Relaxed structures from a DFT study of Re on W's site in WO3 (P21/c)

They can include metastable forms and reference structures, such as a clean host or a free molecule. Learned potentials proposed many of the starting structures, and made any amorphous part.

A periodic cell (O48ReW15, charge +1), relaxed in r2SCAN with forces of up to 0.41 eV/Å left:
64
Lattice="0 -10.3897 0 10.5708 0 0.0118 5.0934 -5.1948 7.7434" pbc="T T T"
O 1.318 -8.748 0.007
O 3.959 -6.826 0.052
O 9.272 -6.827 0.062
O 3.961 -1.607 0.068
O 9.259 -1.604 0.073
O 2.399 -10.507 1.714
O 7.732 -10.549 1.695
O 5.021 -10.185 1.672
O 10.351 -10.146 1.706
W 6.529 -9.171 1.663
Re 1.247 -9.14 1.695
O 2.439 -5.351 1.694
O 7.719 -5.386 1.687
O 5.027 -4.998 1.67
O 10.319 -4.995 1.685
W 1.245 -3.97 1.655
W 6.538 -4.002 1.655
W 3.97 -11.796 2.213
W 9.183 -11.801 2.215
O 2.76 -7.987 2.189
O 8.074 -7.979 2.205
O 5.459 -7.573 2.172
O 10.777 -7.59 2.184
W 3.926 -6.57 2.201
W 9.207 -6.576 2.209
O 2.78 -2.758 2.187
O 8.069 -2.812 2.214
O 5.492 -2.388 2.194
O 10.756 -2.352 2.167
O 6.484 -9.418 3.819
O 11.776 -9.412 3.822
O 6.488 -4.254 3.8
O 11.773 -4.214 3.823
O 3.895 -11.357 3.91
O 9.168 -11.359 3.912
O 3.885 -6.171 3.907
O 9.183 -6.167 3.914
O 7.597 -12.819 5.54
O 12.893 -12.808 5.55
W 6.452 -8.998 5.525
W 11.739 -9.001 5.541
O 7.606 -7.608 5.54
W 6.455 -3.824 5.494
W 11.736 -3.802 5.53
O 4.923 -13.214 5.572
O 10.195 -13.203 5.569
O 4.911 -8.004 5.57
O 10.2 -8.008 5.585
O 12.889 -7.614 5.556
O 7.937 -10.231 6.046
W 9.129 -11.606 6.085
W 14.419 -11.607 6.095
O 5.344 -10.59 6.058
O 10.628 -10.59 6.067
O 13.225 -10.232 6.06
W 9.129 -6.41 6.095
W 14.419 -6.409 6.1
O 5.348 -5.387 6.075
O 10.625 -5.395 6.07
O 7.934 -5.029 6.063
O 13.226 -5.037 6.053
O 11.694 -13.958 7.702
O 6.408 -8.762 7.691
O 11.7 -8.769 7.699

A periodic cell (O48ReW15, charge -1), relaxed in r2SCAN with forces of up to 0.40 eV/Å left:
64
Lattice="0 -10.3897 0 10.5708 0 0.0118 5.0934 -5.1948 7.7434" pbc="T T T"
O 3.962 -6.843 0.037
O 9.251 -6.844 0.043
O 3.945 -1.633 0.036
O 9.267 -1.631 0.045
O 2.448 -10.528 1.713
O 7.747 -10.545 1.678
O 5.086 -10.238 1.692
O 10.387 -10.238 1.739
Re 1.291 -9.065 1.692
W 6.569 -9.096 1.664
O 2.451 -5.352 1.676
O 7.728 -5.356 1.679
O 5.073 -5.03 1.697
O 10.36 -5.045 1.695
W 1.28 -3.905 1.66
W 6.577 -3.896 1.656
W 3.918 -11.695 2.204
W 9.218 -11.685 2.211
O 2.739 -7.954 2.208
O 8.016 -7.953 2.208
O 5.399 -7.634 2.165
O 10.673 -7.649 2.187
W 3.931 -6.491 2.205
W 9.208 -6.5 2.21
O 2.738 -2.764 2.194
O 8.028 -2.763 2.184
O 10.68 -2.455 2.188
O 5.402 -2.436 2.159
O 6.503 -9.447 3.841
O 11.795 -9.423 3.836
O 11.789 -4.258 3.848
O 6.506 -4.249 3.818
O 3.892 -11.349 3.932
O 9.166 -11.347 3.94
O 3.892 -6.147 3.932
O 9.175 -6.143 3.935
O 12.886 -12.809 5.542
W 6.453 -9.019 5.537
W 11.741 -9.015 5.546
O 7.596 -7.607 5.535
W 6.457 -3.839 5.511
W 11.737 -3.824 5.543
O 4.917 -13.229 5.569
O 10.192 -13.22 5.555
O 7.589 -12.811 5.555
O 4.907 -8.024 5.552
O 10.194 -8.023 5.564
O 12.884 -7.608 5.553
W 9.13 -11.622 6.077
W 14.414 -11.625 6.083
O 5.352 -10.61 6.07
O 10.64 -10.607 6.068
O 7.952 -10.225 6.063
O 13.235 -10.227 6.063
W 9.126 -6.427 6.075
W 14.421 -6.425 6.084
O 5.365 -5.408 6.07
O 10.636 -5.414 6.079
O 7.947 -5.02 6.066
O 13.24 -5.032 6.069
O 6.404 -13.95 7.731
O 11.693 -13.946 7.679
O 6.402 -8.752 7.675
O 11.691 -8.754 7.669

A periodic cell (O48ReW15, atomic moments summing to 1 μB), relaxed in r2SCAN with forces of up to 0.38 eV/Å left:
64
Lattice="0 -10.3897 0 10.5708 0 0.0118 5.0934 -5.1948 7.7434" pbc="T T T"
O 3.958 -6.835 0.044
O 3.954 -1.624 0.049
O 9.26 -6.835 0.053
O 9.264 -1.62 0.057
O 7.736 -10.552 1.691
O 2.423 -10.539 1.714
O 5.061 -10.22 1.691
O 10.376 -10.209 1.726
Re 1.288 -9.09 1.695
W 6.562 -9.115 1.666
O 2.435 -5.365 1.686
O 7.719 -5.365 1.685
O 5.054 -5.014 1.691
O 10.343 -5.029 1.697
W 1.274 -3.921 1.661
W 6.57 -3.925 1.66
W 3.939 -11.724 2.205
W 9.211 -11.714 2.21
O 2.744 -7.973 2.195
O 8.028 -7.956 2.194
O 5.411 -7.618 2.166
O 10.701 -7.639 2.191
W 3.932 -6.506 2.198
W 9.216 -6.52 2.207
O 2.755 -2.77 2.18
O 8.043 -2.771 2.19
O 5.43 -2.418 2.178
O 10.703 -2.428 2.182
O 6.496 -9.434 3.83
O 11.79 -9.425 3.831
O 6.499 -4.25 3.811
O 11.784 -4.242 3.837
O 3.887 -11.355 3.921
O 9.175 -11.349 3.928
O 3.891 -6.155 3.918
O 9.176 -6.153 3.924
O 7.594 -12.814 5.545
O 12.888 -12.81 5.547
W 6.452 -9.01 5.528
W 11.742 -9.008 5.54
O 7.599 -7.609 5.538
W 6.458 -3.83 5.503
W 11.737 -3.815 5.534
O 4.918 -13.224 5.571
O 10.193 -13.214 5.561
O 4.907 -8.018 5.561
O 10.196 -8.019 5.571
O 12.887 -7.612 5.552
W 9.132 -11.613 6.083
W 14.417 -11.617 6.09
O 5.348 -10.603 6.064
O 10.635 -10.599 6.077
O 7.945 -10.23 6.053
O 13.23 -10.231 6.064
W 9.129 -6.42 6.084
W 14.423 -6.417 6.093
O 5.359 -5.4 6.073
O 10.632 -5.407 6.075
O 7.942 -5.026 6.062
O 13.235 -5.036 6.06
O 11.695 -13.955 7.689
O 6.412 -13.946 7.74
O 6.406 -8.759 7.684
O 11.697 -8.756 7.685

A periodic cell (O120ReW39, charge +1), relaxed in r2SCAN:
160
Lattice="5.0934 -10.3897 7.7434 -10.3788 -5.1948 -7.7494 5.4774 -10.3897 -7.7316" pbc="T T T"
Re -3.653 -14.331 -13.795
O -3.699 -14.596 -11.677
O -1.013 -16.544 -11.566
O -6.288 -11.367 -11.572
W -3.734 -14.193 -9.957
O 0.03 -18.383 -9.921
O -2.571 -18.003 -9.929
W 1.553 -14.195 -9.944
O -5.26 -13.194 -9.92
O 0.029 -13.19 -9.91
O -2.573 -12.806 -9.939
O -7.512 -10.212 -9.455
W -1.053 -21.991 -9.401
O -2.224 -20.607 -9.443
W -1.055 -16.791 -9.401
O -4.825 -15.79 -9.43
O 0.463 -15.784 -9.41
O -2.228 -15.403 -9.444
W -6.344 -11.6 -9.403
W -1.054 -11.599 -9.396
O -4.827 -10.594 -9.413
O -2.228 -10.211 -9.432
O 1.521 -19.152 -7.786
O -3.766 -13.965 -7.812
O 1.524 -13.962 -7.776
O -3.76 -8.768 -7.777
O -1.126 -22.405 -7.691
O -1.134 -17.206 -7.696
O -6.427 -12.008 -7.698
O -1.123 -12.017 -7.691
O 4.154 -11.991 -7.675
O -6.43 -6.786 -7.685
O -0.073 -20.575 -6.066
W 1.444 -19.564 -6.08
O -2.686 -15.777 -6.062
O -0.092 -15.38 -6.077
W -3.848 -14.381 -6.109
W 1.427 -14.398 -6.076
O -2.668 -10.59 -6.057
O -5.355 -10.186 -6.063
O -0.062 -10.198 -6.063
W -3.824 -9.204 -6.077
W 1.44 -9.181 -6.078
O -5.379 -4.977 -6.074
O 2.605 -20.963 -6.038
O 2.602 -15.779 -6.041
O 5.207 -15.368 -6.049
O 2.631 -10.569 -6.046
O 5.244 -10.13 -6.049
O -7.996 -5.316 -6.042
O 0.383 -23.172 -5.575
O 0.356 -17.972 -5.571
O -2.317 -13.187 -5.565
O -4.923 -12.784 -5.593
O 0.376 -12.787 -5.555
O 5.652 -12.749 -5.583
O -7.619 -7.937 -5.574
O 0.372 -7.588 -5.57
O 2.941 -23.563 -5.548
W -1.186 -22.15 -5.537
O -2.327 -18.377 -5.547
O 2.963 -18.366 -5.544
W -1.176 -16.982 -5.533
W 4.123 -16.973 -5.525
O 2.971 -13.195 -5.514
W -6.448 -11.779 -5.541
W -1.155 -11.801 -5.534
W 4.089 -11.802 -5.525
O -2.314 -7.989 -5.546
O 2.98 -7.986 -5.541
O -4.913 -7.586 -5.546
W -6.41 -6.589 -5.536
W -1.163 -6.593 -5.534
O -3.898 -14.621 -3.955
O 1.386 -19.791 -3.912
O 1.389 -14.625 -3.92
O 6.682 -14.592 -3.918
O -3.879 -9.422 -3.926
O 1.396 -9.42 -3.921
O -3.883 -4.211 -3.922
O 4.077 -21.754 -3.821
O -1.212 -16.561 -3.827
O 4.081 -16.563 -3.817
O -6.478 -11.384 -3.83
O -1.209 -11.38 -3.829
O 4.083 -11.355 -3.825
O -1.198 -6.178 -3.829
W -3.926 -14.21 -2.257
W 1.358 -19.39 -2.202
W 6.642 -19.387 -2.207
O 5.118 -18.389 -2.168
O -2.766 -18.001 -2.195
O 2.52 -18.002 -2.185
O 7.807 -18.003 -2.188
W 1.36 -14.197 -2.215
W 6.644 -14.194 -2.207
O -5.447 -13.206 -2.173
O -0.164 -13.195 -2.177
O 5.12 -13.196 -2.165
O -2.771 -12.818 -2.206
O 2.522 -12.809 -2.207
W -3.924 -9.001 -2.218
W 1.358 -9.004 -2.213
O -0.166 -8.003 -2.175
O -2.761 -7.614 -2.199
O 2.519 -7.616 -2.192
W 1.355 -3.806 -2.209
O -0.167 -2.798 -2.166
O -2.76 -2.414 -2.183
O -0.17 -18.383 -2.148
O 5.555 -20.984 -1.673
O 8.157 -20.597 -1.694
W -1.252 -16.793 -1.658
W 4.037 -16.794 -1.655
O -5.01 -15.78 -1.671
O 0.26 -15.787 -1.677
O 5.555 -15.791 -1.676
O -2.43 -15.399 -1.7
O 2.866 -15.406 -1.694
W -1.251 -11.604 -1.664
W 4.036 -11.599 -1.659
O -5.015 -10.595 -1.686
O 0.263 -10.599 -1.678
O -2.42 -10.215 -1.705
O 2.863 -10.213 -1.693
W -1.247 -6.406 -1.661
O 0.27 -5.402 -1.682
O -2.415 -5.016 -1.703
O 1.325 -3.583 -0.053
O 6.611 -19.161 -0.041
O 1.335 -13.964 -0.046
O 6.618 -13.976 -0.037
O -3.956 -13.923 -0.004
O -1.336 -12.018 0.044
O 3.957 -12.014 0.046
O 1.319 -8.775 -0.045
O -1.321 -6.815 0.047
O 3.964 -17.208 0.052
O 2.409 -15.776 1.703
O 7.702 -15.779 1.722
O 5.015 -15.384 1.675
W 1.254 -14.376 1.659
W 6.523 -14.371 1.67
O 2.415 -10.573 1.701
O -0.275 -10.187 1.682
O 5.01 -10.186 1.659
W 1.253 -9.175 1.662
O 2.425 -5.359 1.713
W 1.249 -3.975 1.659
O 2.764 -13.169 2.191
O 0.156 -12.785 2.17
O 5.453 -12.784 2.164
W -1.349 -11.759 2.202
W 3.925 -11.776 2.207
O 2.765 -7.974 2.185
O 0.171 -7.586 2.171
O 6.479 -14.605 3.824
O 1.201 -9.412 3.817
O 3.902 -11.369 3.916
W 3.845 -11.596 6.086

A periodic cell (O120ReW39, atomic moments summing to 1 μB), relaxed in r2SCAN with forces of up to 0.13 eV/Å left:
160
Lattice="5.0934 -10.3897 7.7434 -10.3788 -5.1948 -7.7494 5.4774 -10.3897 -7.7316" pbc="T T T"
Re -3.629 -14.303 -13.783
O -3.686 -14.583 -11.678
O -1.025 -16.542 -11.571
O -6.294 -11.356 -11.572
W -3.737 -14.184 -9.956
O 0.021 -18.382 -9.918
O -2.577 -17.994 -9.936
W 1.551 -14.188 -9.943
O -5.262 -13.188 -9.938
O 0.024 -13.186 -9.912
O -2.577 -12.792 -9.948
O -2.225 -15.392 -9.451
O -7.507 -10.197 -9.453
W -1.058 -21.983 -9.402
O -2.22 -20.594 -9.436
W -1.061 -16.787 -9.407
O -4.82 -15.784 -9.439
O 0.462 -15.785 -9.43
W -6.349 -11.592 -9.41
W -1.058 -11.592 -9.401
O -4.825 -10.592 -9.421
O -2.223 -10.198 -9.448
O 1.516 -19.154 -7.787
O 1.516 -13.955 -7.784
O -3.768 -13.944 -7.825
O -3.767 -8.756 -7.792
O -1.126 -22.399 -7.693
O -1.128 -17.19 -7.699
O -6.426 -12.011 -7.709
O -1.136 -12 -7.697
O 4.163 -11.985 -7.686
O -6.44 -6.791 -7.699
O -0.042 -20.597 -6.05
W 1.457 -19.53 -6.073
O -2.664 -15.741 -6.063
O -0.053 -15.386 -6.051
W -3.837 -14.338 -6.113
W 1.458 -14.346 -6.072
O -5.348 -10.191 -6.065
O -0.054 -10.199 -6.054
W -3.836 -9.148 -6.08
W 1.454 -9.143 -6.076
O -5.341 -5 -6.074
O 2.612 -20.956 -6.029
O 2.615 -15.762 -6.034
O 5.225 -15.396 -6.047
O 2.625 -10.557 -6.039
O -2.666 -10.549 -6.042
O 5.263 -10.187 -6.031
O -7.98 -5.36 -6.03
O 2.95 -23.561 -5.559
O 0.327 -23.209 -5.572
O -2.331 -18.348 -5.558
O 0.336 -17.984 -5.567
O -2.335 -13.15 -5.571
O -4.941 -12.785 -5.598
O 0.346 -12.789 -5.562
O 5.629 -12.8 -5.567
O -7.613 -7.983 -5.566
O -4.944 -7.586 -5.579
O 0.329 -7.598 -5.573
W -1.187 -22.116 -5.543
O 2.954 -18.354 -5.548
W -1.17 -16.938 -5.535
W 4.122 -16.938 -5.525
O 2.963 -13.161 -5.549
W -6.456 -11.741 -5.542
W -1.162 -11.747 -5.533
W 4.118 -11.743 -5.533
O -2.343 -7.956 -5.54
O 2.945 -7.962 -5.548
W -6.461 -6.555 -5.548
W -1.179 -6.549 -5.529
O -3.892 -14.608 -3.954
O 1.393 -19.791 -3.91
O 1.405 -14.605 -3.912
O 6.686 -14.616 -3.907
O -3.889 -9.409 -3.923
O 1.398 -9.412 -3.914
O -3.88 -4.201 -3.92
O 4.078 -21.753 -3.825
O 4.077 -16.554 -3.811
O -1.215 -16.546 -3.821
O -6.479 -11.367 -3.826
O -1.21 -11.363 -3.817
O 4.083 -11.344 -3.823
O -1.205 -6.154 -3.817
W -3.93 -14.207 -2.256
W 1.352 -19.383 -2.202
W 6.638 -19.38 -2.202
O -0.177 -18.379 -2.166
O 5.112 -18.385 -2.17
O -2.774 -17.988 -2.202
O 2.512 -17.989 -2.186
O 7.803 -17.991 -2.187
W 1.358 -14.187 -2.207
W 6.638 -14.191 -2.205
O -5.449 -13.201 -2.17
O -0.17 -13.19 -2.176
O 5.113 -13.191 -2.176
O -2.777 -12.808 -2.198
O 2.517 -12.791 -2.196
W -3.932 -8.995 -2.217
W 1.354 -8.996 -2.21
O -0.171 -7.997 -2.176
O -2.769 -7.604 -2.199
O 2.514 -7.601 -2.198
W 1.351 -3.799 -2.21
O -0.172 -2.795 -2.176
O -2.765 -2.399 -2.192
O 5.556 -20.98 -1.677
O 8.16 -20.583 -1.685
W -1.256 -16.787 -1.666
W 4.032 -16.785 -1.653
O -5.006 -15.775 -1.678
O 0.261 -15.782 -1.674
O 5.555 -15.787 -1.665
O -2.429 -15.386 -1.702
O 2.867 -15.393 -1.688
W -1.255 -11.596 -1.668
W 4.035 -11.592 -1.662
O -5.013 -10.594 -1.682
O 0.264 -10.592 -1.672
O -2.421 -10.204 -1.702
O 2.871 -10.198 -1.691
W -1.251 -6.398 -1.663
O 0.271 -5.397 -1.681
O -2.417 -5.004 -1.696
O 1.329 -13.947 -0.051
O 1.326 -3.573 -0.05
O 6.607 -19.146 -0.045
O 6.61 -13.954 -0.046
O -3.955 -13.932 0.003
O -1.34 -12.011 0.041
O 3.965 -12.004 0.043
O 1.322 -8.758 -0.047
O -1.326 -6.816 0.042
O 3.951 -17.198 0.052
O 7.711 -15.753 1.714
O 2.424 -15.75 1.709
O 5.038 -15.384 1.684
W 1.251 -14.339 1.66
W 6.533 -14.333 1.667
O 2.425 -10.564 1.697
O -0.246 -10.201 1.685
O 5.039 -10.187 1.661
W 1.272 -9.138 1.666
O 2.42 -5.384 1.705
W 1.26 -3.953 1.663
O 2.772 -13.154 2.195
O 0.152 -12.794 2.164
O 5.443 -12.78 2.17
W -1.348 -11.723 2.191
W 3.922 -11.744 2.209
O 2.767 -7.974 2.191
O 0.149 -7.605 2.173
O 6.491 -14.6 3.826
O 1.205 -9.412 3.824
O 3.899 -11.342 3.921
W 3.841 -11.587 6.079

A periodic cell (O48ReW15, charge +1), relaxed in HSE06 with forces of up to 0.17 eV/Å left:
64
Lattice="0 -10.3897 0 10.5708 0 0.0118 5.0934 -5.1948 7.7434" pbc="T T T"
O 1.32 -8.803 0.03
O 3.95 -6.771 0.045
O 9.273 -6.773 0.055
O 3.956 -1.547 0.061
O 9.254 -1.543 0.067
O 7.766 -10.513 1.741
O 5.056 -10.217 1.704
O 10.393 -10.168 1.742
Re 1.248 -9.152 1.699
W 6.532 -9.175 1.666
O 2.472 -5.31 1.742
O 7.754 -5.349 1.731
O 5.059 -5.035 1.699
O 10.353 -5.025 1.719
W 1.246 -3.974 1.657
W 6.535 -4.013 1.656
O 2.425 -10.458 1.769
O 5.422 -7.608 2.129
O 10.75 -7.628 2.144
O 2.743 -2.712 2.141
O 10.72 -2.382 2.123
W 3.969 -11.799 2.207
W 9.177 -11.808 2.21
O 2.715 -7.947 2.156
O 8.047 -7.943 2.163
W 3.917 -6.581 2.201
W 9.209 -6.582 2.207
O 8.033 -2.776 2.177
O 5.452 -2.425 2.153
O 6.478 -9.359 3.825
O 11.768 -9.349 3.827
O 6.48 -4.201 3.805
O 11.766 -4.155 3.828
O 3.904 -11.413 3.902
O 9.175 -11.416 3.905
O 3.894 -6.227 3.901
O 9.191 -6.223 3.906
W 6.455 -8.994 5.529
W 11.742 -8.997 5.542
W 6.457 -3.819 5.494
W 11.739 -3.796 5.532
O 4.961 -13.181 5.609
O 10.232 -13.169 5.61
O 7.633 -12.861 5.578
O 12.93 -12.848 5.589
O 4.949 -7.968 5.613
O 10.237 -7.974 5.628
O 12.926 -7.655 5.599
O 7.642 -7.648 5.582
O 5.31 -10.557 6.024
O 10.592 -10.558 6.035
O 7.902 -10.271 5.998
O 13.191 -10.272 6.014
O 5.316 -5.354 6.045
O 10.59 -5.361 6.035
O 7.898 -5.068 6.017
O 13.192 -5.076 6.003
W 9.127 -11.6 6.084
W 14.419 -11.602 6.092
W 9.128 -6.404 6.093
W 14.417 -6.401 6.098
O 11.701 -14.015 7.708
O 6.413 -8.82 7.697
O 11.703 -8.827 7.704

A periodic cell (O48ReW15, net moment 1 μB), relaxed in HSE06 with forces of up to 0.16 eV/Å left:
64
Lattice="0 -10.3897 0 10.5708 0 0.0118 5.0934 -5.1948 7.7434" pbc="T T T"
O 1.334 -8.794 0.036
O 3.962 -6.769 0.037
O 9.249 -6.766 0.047
O 3.946 -1.563 0.038
O 9.271 -1.553 0.05
W 6.541 -3.941 1.649
O 7.767 -10.505 1.746
O 5.077 -10.23 1.715
W 6.539 -9.161 1.66
Re 1.278 -9.119 1.702
O 2.461 -5.347 1.737
O 7.746 -5.306 1.732
O 10.365 -5.051 1.721
O 5.077 -5.024 1.71
W 1.259 -3.97 1.661
O 2.443 -10.54 1.772
O 10.401 -10.24 1.767
O 5.416 -7.62 2.122
O 8.024 -2.717 2.141
O 10.699 -2.453 2.149
O 5.406 -2.417 2.12
W 3.896 -11.753 2.203
W 9.23 -11.742 2.211
O 2.748 -7.95 2.171
O 7.996 -7.915 2.162
O 10.659 -7.661 2.153
W 3.931 -6.558 2.201
W 9.197 -6.56 2.21
O 2.743 -2.768 2.157
O 6.478 -9.368 3.834
O 11.787 -9.341 3.829
O 6.484 -4.169 3.811
O 11.772 -4.189 3.844
O 3.89 -11.422 3.914
O 9.192 -11.415 3.923
O 3.915 -6.215 3.909
O 9.169 -6.206 3.917
W 6.458 -9.005 5.535
W 11.747 -8.989 5.542
W 6.463 -3.813 5.502
W 11.744 -3.81 5.542
O 4.956 -13.187 5.626
O 10.231 -13.18 5.608
O 7.631 -12.847 5.586
O 12.922 -12.846 5.584
O 4.945 -7.98 5.61
O 10.23 -7.978 5.604
O 7.632 -7.644 5.578
O 12.925 -7.64 5.59
O 5.314 -10.568 6.027
O 10.606 -10.56 6.033
O 7.914 -10.265 5.997
O 13.197 -10.261 6.008
O 5.332 -5.356 6.045
O 10.596 -5.374 6.039
O 7.903 -5.056 6.016
O 13.206 -5.072 6.007
W 9.14 -11.603 6.075
W 14.414 -11.605 6.085
W 9.126 -6.409 6.078
W 14.432 -6.404 6.089
O 11.701 -14.021 7.693
O 6.417 -8.829 7.694
O 11.696 -8.805 7.681

A periodic cell (O48ReW15, charge -1), relaxed in HSE06 with forces of up to 0.18 eV/Å left:
64
Lattice="0 -10.3897 0 10.5708 0 0.0118 5.0934 -5.1948 7.7434" pbc="T T T"
O 1.307 -8.836 0.027
O 3.964 -6.784 0.029
O 9.252 -6.785 0.036
O 3.941 -1.567 0.03
O 9.275 -1.567 0.037
W 6.567 -3.879 1.647
O 7.795 -10.49 1.738
O 5.14 -10.286 1.733
Re 1.282 -9.065 1.709
W 6.564 -9.092 1.66
O 2.504 -5.299 1.729
O 7.779 -5.293 1.737
O 5.129 -5.079 1.729
O 10.419 -5.104 1.731
W 1.278 -3.898 1.658
O 2.52 -10.477 1.797
O 10.433 -10.305 1.801
O 7.962 -7.898 2.147
O 5.355 -7.685 2.116
O 2.686 -2.715 2.144
O 7.974 -2.702 2.122
O 5.352 -2.487 2.102
O 10.629 -2.522 2.141
W 3.897 -11.676 2.203
W 9.224 -11.667 2.208
O 2.687 -7.881 2.165
O 10.613 -7.702 2.155
W 3.923 -6.492 2.202
W 9.204 -6.496 2.206
O 6.496 -9.384 3.846
O 11.788 -9.353 3.841
O 6.496 -4.182 3.817
O 3.904 -11.424 3.932
O 9.174 -11.419 3.937
O 3.908 -6.211 3.926
O 9.177 -6.211 3.929
O 11.783 -4.203 3.854
W 6.457 -9.014 5.54
W 6.46 -3.835 5.502
W 11.741 -3.819 5.546
O 4.952 -13.203 5.621
O 10.224 -13.192 5.595
O 7.619 -12.855 5.606
O 12.919 -12.849 5.581
W 11.744 -9.005 5.552
O 4.939 -7.994 5.593
O 10.224 -7.992 5.603
O 7.628 -7.646 5.578
O 12.918 -7.645 5.594
O 5.319 -10.581 6.033
O 10.609 -10.577 6.028
O 7.918 -10.268 6.01
O 13.202 -10.267 6.01
O 5.337 -5.374 6.038
O 10.601 -5.385 6.041
O 7.909 -5.059 6.015
O 13.209 -5.073 6.017
W 9.135 -11.616 6.073
W 14.416 -11.618 6.079
W 9.127 -6.421 6.073
W 14.426 -6.417 6.08
O 11.692 -14.014 7.677
O 6.403 -8.815 7.676
O 11.689 -8.812 7.663

A periodic cell (O48ReW15, charge +1), relaxed in DD-RSH-CAM with forces of up to 0.20 eV/Å left:
64
Lattice="0 -10.3897 0 10.5708 0 0.0118 5.0934 -5.1948 7.7434" pbc="T T T"
O 1.317 -8.88 0.041
O 3.948 -6.695 0.038
O 9.273 -6.697 0.048
O 3.957 -1.47 0.053
O 9.254 -1.464 0.06
Re 1.252 -9.157 1.704
W 6.537 -9.177 1.671
O 5.111 -5.082 1.748
W 1.253 -3.978 1.663
W 6.54 -4.021 1.659
O 7.812 -10.459 1.798
O 2.468 -10.402 1.831
O 5.107 -10.259 1.755
O 10.447 -10.21 1.793
O 2.521 -5.254 1.8
O 7.804 -5.294 1.789
O 10.406 -5.067 1.769
O 2.665 -7.892 2.104
O 8.004 -7.89 2.106
O 5.371 -7.651 2.078
O 10.706 -7.67 2.094
O 2.697 -2.654 2.083
O 7.983 -2.72 2.118
O 5.399 -2.471 2.098
O 10.67 -2.424 2.071
W 3.965 -11.802 2.2
W 9.171 -11.809 2.204
W 3.912 -6.584 2.197
W 9.209 -6.584 2.203
O 6.474 -9.283 3.833
O 11.765 -9.274 3.835
O 6.476 -4.123 3.808
O 11.762 -4.079 3.835
O 3.909 -11.488 3.893
O 9.18 -11.491 3.897
O 3.898 -6.301 3.894
O 9.197 -6.299 3.899
W 6.458 -8.992 5.534
W 11.746 -8.995 5.546
W 6.46 -3.816 5.496
W 11.743 -3.794 5.537
O 7.679 -12.916 5.635
O 12.976 -12.904 5.647
O 7.689 -7.704 5.64
O 5.011 -13.138 5.659
O 10.282 -13.126 5.662
O 4.999 -7.925 5.665
O 10.288 -7.93 5.678
O 12.973 -7.71 5.659
O 7.853 -10.327 5.94
O 13.144 -5.132 5.945
O 5.257 -10.513 5.975
O 10.539 -10.514 5.985
O 13.143 -10.328 5.955
O 5.264 -5.31 5.995
O 10.537 -5.318 5.986
O 7.849 -5.125 5.958
W 9.121 -11.596 6.079
W 14.414 -11.598 6.087
W 9.124 -6.401 6.088
W 14.412 -6.397 6.094
O 11.7 -14.091 7.717
O 6.413 -8.897 7.706
O 11.702 -8.906 7.71

A periodic cell (O48ReW15, net moment 1 μB), relaxed in DD-RSH-CAM with forces of up to 0.15 eV/Å left:
64
Lattice="0 -10.3897 0 10.5708 0 0.0118 5.0934 -5.1948 7.7434" pbc="T T T"
O 1.328 -8.866 0.045
O 3.964 -6.692 0.03
O 9.25 -6.69 0.04
O 3.949 -1.486 0.031
O 9.272 -1.475 0.043
W 6.543 -9.168 1.664
Re 1.277 -9.126 1.702
W 1.261 -3.978 1.664
W 6.546 -3.946 1.65
O 2.492 -10.493 1.832
O 7.812 -10.452 1.805
O 5.126 -10.272 1.764
O 10.444 -10.287 1.819
O 2.509 -5.294 1.794
O 7.795 -5.25 1.788
O 5.128 -5.066 1.756
O 10.416 -5.096 1.77
O 2.712 -7.901 2.122
O 7.95 -7.862 2.103
O 5.373 -7.66 2.069
O 10.608 -7.702 2.105
O 2.699 -2.716 2.101
O 7.98 -2.662 2.083
O 5.359 -2.457 2.066
O 10.651 -2.497 2.092
W 3.893 -11.757 2.201
W 9.23 -11.746 2.208
W 3.931 -6.565 2.199
W 9.194 -6.567 2.207
O 6.473 -9.291 3.841
O 11.781 -9.264 3.835
O 6.478 -4.088 3.815
O 3.898 -11.499 3.908
O 9.194 -11.493 3.916
O 3.923 -6.287 3.902
O 9.17 -6.282 3.91
O 11.766 -4.112 3.85
W 6.462 -9.002 5.539
W 11.751 -8.985 5.544
W 6.466 -3.808 5.502
W 11.748 -3.807 5.547
O 7.676 -12.9 5.645
O 12.968 -12.899 5.643
O 7.677 -7.698 5.636
O 12.971 -7.694 5.648
O 5.005 -13.142 5.677
O 10.281 -13.136 5.662
O 4.995 -7.936 5.662
O 10.279 -7.934 5.655
O 7.866 -10.319 5.939
O 13.149 -10.315 5.949
O 13.159 -5.126 5.95
O 5.262 -10.524 5.978
O 10.554 -10.515 5.982
O 5.281 -5.311 5.996
O 10.544 -5.329 5.989
O 7.853 -5.11 5.958
W 9.136 -11.597 6.072
W 14.408 -11.599 6.081
W 9.121 -6.404 6.074
W 14.427 -6.399 6.085
O 11.702 -14.1 7.701
O 6.416 -8.907 7.702
O 11.697 -8.882 7.687
